Computed values

vdW-DF-cx predicts that a neutral B_i center in Mo3WN4 in P-6m2 (32-site supercell) has a N(E) within ~0.4 eV of EF of 0.436 states/eV per atom.

PBE predicts that ZnPd in R-3m has a N(E) within ~0.4 eV of EF of 0.355 states/eV per atom.

LDA predicts that a neutral Si_Ti center in Ti2SiGe in C2/m (28-site supercell) has a N(E) within ~0.4 eV of EF of 0.623 states/eV per atom.

PBEsol predicts that Mo2WTaGe4Si4 in Imm2 has a N(E) within ~0.4 eV of EF of 0.298 states/eV per atom.

optB88-vdW predicts that a Sb_Te center (site 1 of 5) in Hf4Se3Te5 in P3m1 (1 out of 15) has a N(E) within ~0.4 eV of EF of 0.223 states/eV per atom.

SCAN gives a Mn_Ru center in Al4NiCoRu2 in R-3m (1 out of 8) a N(E) within ~0.4 eV of EF of 0.268 states/eV per atom.

PBEsol gives Mo3Mn2O8 in P6_3mc (remark: not the ground state; doubtful: this method may have relaxed the cell to another structure than the given one) a N(E) within ~0.4 eV of EF of 0.239 states/eV per atom, a spin polarisation of the electronic states near the Fermi level of 30.62 % and a largest single-site spin moment (m_max) of 4.328 Bohr magnetons. In the lab, it shows an ordered moment of 4.2 μB (for Mn, 2 K, neutron powder diffraction).

r²SCAN predicts that a neutral Al_Zr center in D023 Al3Zr (40-site supercell) has a N(E) within ~0.4 eV of EF of 0.302 states/eV per atom.

PBEsol predicts that Ga5W2 in P4/mbm has a N(E) within ~0.4 eV of EF of 0.414 states/eV per atom.

PBEsol gives a neutral Co-on-Ta antisite in TaIrCo2 in P4/mmm (32-atom cell) a N(E) within ~0.4 eV of EF of 1.004 states/eV per atom, a spin polarisation of the electronic states near the Fermi level of -5.33 % and a largest single-site spin moment (m_max) of 1.972 Bohr magnetons.

AM05 gives a neutral Va_Ti center (site 1 of 2) in TaWTiC3 in Pm (24-site supercell) a N(E) within ~0.4 eV of EF of 0.298 states/eV per atom.

MS2 predicts that a neutral Va_Si center (next to 3 C) in CSi3 in R3m (28-site supercell) has a N(E) within ~0.4 eV of EF of 0.142 states/eV per atom.

r²SCAN gives a Sb_S center (site 2 of 2) in Pt3S2Se4 in P3m1 (1 out of 8) (remark: doubtful: the average over energy may be far from the value at the Fermi level itself, and can even change the other way) a N(E) within ~0.4 eV of EF of 0.200 states/eV per atom.

vdW-DF-C09 predicts that a Co_Si center (site 1 of 3) in SnSiGe2 in Pm (1 out of 6) has a N(E) within ~0.4 eV of EF of 0.254 states/eV per atom.

rSCAN predicts that NiCuSb2 in P-3m1 has a N(E) within ~0.4 eV of EF of 0.365 states/eV per atom.

vdW-DF-C09 predicts that WNbS3Se in C2/m (remark: doubtful) has a N(E) within ~0.4 eV of EF of 0.466 states/eV per atom.